compound, space group, system, theory, remark, result, expt.
InRu4Sc5, P4/mmm, "(110)-oriented surface, 4.5 Å thick film", DFT-PBEsol, -, vacuum work function 3.57 eV, -
BiFr3, -, "(110) slab, t ≈ 10 Å, outermost Fr atoms replaced with Na", DFT-PBEsol, doubtful, DOS near EF (about ±0.2 eV) 0.619 states/eV per atom, -
Zr3TiTe8, R-3m, "sheet, 3 layers", TM, -, computed E_gap 0.00 eV, -
CdCa2AsSb, Cmc21, "(100)-oriented surface, 8.8 Å thick film", HSEsol, -, computed smallest direct gap 1.099 eV, -
ordered CdS0.5Te0.5, P3m1, "neutral tellurium self-interstitial, 36-atom supercell", hybrid DFT (HSE06), -, max. displacement of host atoms 1.531 angstrom, -
RhKSe2, P-3m1, -, HISS+SOC, -, computed E_gap 1.99 eV, -
zinc blende ScN, -, -, r²SCAN+rVV10, -, average volume per atom 14.4 A^3/atom, ScN (Fm-3m): volume = 11.39 Å³/atom (diffraction)
hexagonal close-packed Sn, -, "(0001)-oriented surface, 10.6 Å thick film", DFT-PBEsol, -, γ_surf 0.44 J m⁻², Sn (I41/amd): mean surface energy = 0.68 J/m² (solid at melting point)
ScIn3S6, P21/m, "(010) surface, 5.7 Å film", DFT (LDA), -, EA 5.44 eV, -
MgCu8In3, P3m1, "Ge substituting for In (next to 12 Cu, 3 In and 1 Mg), 1 in 9", DFT-PBEsol, -, substitution energy E_sub 0.42 eV, -
RbMgBi, P4/nmm, "(100) surface, 4.9 Å film", DFT (r2SCAN), -, EA 1.74 eV, -
Sr2CaAu, Pnma, "(010) surface, 20.6 Å film", r²SCAN+SOC, -, vacuum work function 2.56 eV, -
Ru2La2CGe2, C2/m, "sulfur at the carbon position, 1/4 substitution", DFT-PBEsol, -, substitution energy E_sub -1.66 eV, -
Ba3PAs, Cmmm, "Se substituting for As (4-fold site), 1 in 6", DFT-PBEsol, doubtful: it relaxed to a cell whose proportions differ from the given one's by over 8%, computed energy gap between occupied and unoccupied states 0.000 eV, -
CsRbLa2O4, P-6m2, "(11-20) surface, 3.7 Å film", hybrid DFT (HSE06), -, EA 0.81 eV, -
orthorhombic MgSiN2, -, "rhenium at the magnesium position, 25% Re doping", hybrid DFT (HSE06), -, computed largest energy gap near the Fermi level 1.713 eV; computed energy gap between occupied and unoccupied states 1.116 eV; total spin magnetic moment of the cell 1 μ_B, undoped MgSiN2 (Pna21): band gap = 5.6 eV (X-ray emission and absorption)
Ca2NbPt3Ge4, C222, "In substituting for Ge (site 3 of 3), 1 in 12", DFT (r2SCAN), -, cell parameter a 5.928 angstrom; length of lattice vector b 5.939 angstrom; unit-cell edge length c 11.05 angstrom; average distance from the impurity site to the 5 nearest atoms 2.757 angstrom; change in average atomic volume 1.614 %, -
Y6CaSe8, Fm-3m, "neutral yttrium vacancy, 60-atom supercell", hybrid DFT (HSE06), doubtful, DOS near EF (about ±0.4 eV) 0.282 states/eV per atom, -
Ni2MoSi2, P4/mbm, -, HISS, -, DOS near EF (about ±0.4 eV) 0.103 states/eV per atom, -
MnMg2I6, P-31m, -, SCAN+rVV10, -, average volume per atom 34.1 A^3/atom, -
MgTe, R3m, -, HSE12, -, computed largest energy gap near the Fermi level 3.598 eV; computed energy gap between occupied and unoccupied states 3.598 eV, MgTe (F-43m): band gap = 3.6 eV
Y4Pd2Ag, R-3m, -, hybrid DFT (HSE06), -, DOS near EF (about ±0.2 eV) 0.578 states/eV per atom, -
Hf2Nb2S7Te, Cm, "N substituting for S (site 2 of 7), 1 in 14", r²SCAN+D3(BJ), -, DOS near EF (about ±0.4 eV) 0.383 states/eV per atom, -
Hf2STe3, C2/m, -, r²SCAN+SOC, -, computed E_gap 0.00 eV, -
CuPt2Y, I4/mmm, "lutetium at the yttrium position, 1/8 substitution", BEEF-vdW, doubtful: it includes the strain energy of another functional's geometry, substitution energy E_sub -0.07 eV, -
Ni2TiNa2S4, C2/m, "(010)-oriented surface, 3.5 Å thick film", hybrid DFT (HSE06), -, EA 3.99 eV, -
AlBaSiF, P4/nmm, "(100)-oriented surface, 16.8 Å thick film", SevenNet-l3i5 (machine-learned potential), -, γ_surf 0.54 J m⁻², -
RbAlO2, I-42d, "(110) surface, 11.9 Å film", r²SCAN+D3(BJ)-ATM, -, γ_surf 1.40 J m⁻², -
Mo2WS5Te, P3m1, "neutral sulfur vacancy (site 1 of 5), 36-site supercell, all Δμ = 0 relative to the elemental phases", rVV10, -, formation enthalpy 3.11 eV, -
SnGe2Si3C2, Pm, -, optPBE-vdW, doubtful: it includes the strain energy of another functional's geometry, E_form 0.63 eV per atom, -
Zn6La2Ge3, P-62m, -, hybrid DFT (HSE06), doubtful: it includes the strain energy of another functional's geometry, E_form -0.52 eV per atom, -
BaMg2Au, -, "(001) film, about 13 Å thick (on the ordered crystal's own axes)", HSEsol, -, vacuum work function 3.17 eV, -